{"formula": "LaMoN3", "sg": "Ama2", "xc": "HSE06", "calculated band gap [eV]": 1.86}
{"formula": "monoclinic Cs3RbAuI2Cl", "sg": "Pm", "xc": "DD-r2SCANH", "calculated band gap [eV]": 5.32}
{"formula": "Ag2Zn2AlInSe6", "sg": "P1", "xc": "HSE12s", "calculated band gap [eV]": 1.38}
{"formula": "rhombohedral Sn4CdSTe4", "sg": "R3m", "xc": "PBE0", "calculated band gap [eV]": 0.63}
{"formula": "triclinic MgGa2Se2Te2", "sg": "P1", "xc": "HSE06", "calculated band gap [eV]": 2.43}
{"formula": "orthorhombic WRu3", "sg": "Pmm2", "xc": "HSE06", "calculated band gap [eV]": 0.00}
{"formula": "cubic LaInF6", "sg": "Fm-3m", "xc": "WC", "calculated band gap [eV]": 6.17}
{"formula": "zircon-type LuPO4", "sg": "I41/amd", "case": "at 6 GPa", "expt.": "LuPO4 (I41/amd) at ambient pressure: optical gap 8.6 eV (host exciton creation energy)", "xc": "MGGAC", "calculated band gap [eV]": 7.60}
{"formula": "YTiIrZn", "sg": "F-43m", "xc": "PBEsol", "calculated band gap [eV]": 0.00}
{"formula": "KBaSeI", "sg": "P4/mmm", "xc": "HSE06", "calculated band gap [eV]": 3.21}
{"formula": "tetragonal RbHgF", "sg": "P4/nmm", "case": "on the lattice of CsHgF", "xc": "LDA", "calculated band gap [eV]": 1.49}
{"formula": "monoclinic Ga2Al2N3P", "sg": "Cm", "xc": "HSE03+SOC", "calculated band gap [eV]": 0.40}
{"formula": "Na2SiN2", "sg": "C2/m", "case": "on the lattice of Na2CN2", "xc": "r2SCAN", "calculated band gap [eV]": 1.64}
{"formula": "rhombohedral Ga5Al2SbAs6", "sg": "R3m", "case": "+1% uniaxial strain along [11-20]", "xc": "r2SCAN", "remark": "doubtful: so small a gap may close between the k-points", "calculated band gap [eV]": 0.09}
{"formula": "orthorhombic Mg2Cd2Se3S", "sg": "Imm2", "xc": "HSE06", "calculated band gap [eV]": 1.10}
{"formula": "monoclinic InGaSSe", "sg": "Cm", "xc": "PBE0-1/3", "calculated band gap [eV]": 2.35}
{"formula": "orthorhombic TiV2Ga3", "sg": "Cmmm", "case": "-1.2% uniaxial strain along [010]", "xc": "PBEsol+DMFT", "calculated band gap [eV]": 0.00}
{"formula": "rhombohedral InSe", "case": "-2% uniaxial strain along [1-100]", "expt.": "unstrained InSe (R3m): band gap 1.26 eV (300 K, Photoluminescence)", "xc": "DD-RSH-CAM", "calculated band gap [eV]": 1.63}
{"formula": "cubic LiCdCl3", "sg": "Pm-3m", "xc": "PBEsol", "calculated band gap [eV]": 1.72}
{"formula": "rock-salt CdSe", "case": "-1.2% biaxial strain in the (110) plane", "expt.": "unstrained CdSe (hexagonal, P63mc): band gap 1.8 eV", "xc": "r2SCAN", "calculated band gap [eV]": 0.00}
{"formula": "tetragonal TiAuZn2", "sg": "P4/mmm", "xc": "HSE06", "calculated band gap [eV]": 0.00}
{"formula": "YHOSe", "sg": "P21/m", "xc": "GW (G0W0 from r2SCAN)", "calculated band gap [eV]": 3.69}
{"formula": "trigonal LaZrNi2Ge2", "sg": "P-3m1", "xc": "optPBE-vdW", "calculated band gap [eV]": 0.00}
{"formula": "MoGaOI4", "sg": "C2", "xc": "LC-ωPBE", "calculated band gap [eV]": 3.89}